Simulation summary

[SevenNet-0 (machine-learned potential)] Hf2Zr2FeCoNi2 (Amm2, #38), superlattice with 2/2 periodicity: average volume per atom = 16.3 Å³/atom
[PBEsol+D3(BJ)] K2Ga2O2TeS (Pmm2), 1 + 1 superlattice: average volume per atom = 22.2 Å³/atom
[DFT (PBEsol)] Ba2SrMgSe4 (P2/m): average volume per atom = 30.1 Å³/atom
[PET-MAD-S 1.6 (machine-learned potential)] VPdPt (Pmmm, #47), superlattice with 1/1 periodicity: average volume per atom = 14.2 Å³/atom
[DFT-LDA] AlGaN2 (P3m1), 1 + 1 superlattice: average volume per atom = 10.9 Å³/atom
[DFT (PBEsol)] CoCu2Al2 (Imm2): average volume per atom = 12.3 Å³/atom
[HSE06 hybrid DFT] Mg2PN3 (Cmc21, #36): average volume per atom = 10.7 Å³/atom [experimental value: volume 10.87 Å³/atom (diffraction)]
[DFT (PBEsol)] MgCoPtIn (P4/mmm, #123), superlattice with 1/1 periodicity: average volume per atom = 15.1 Å³/atom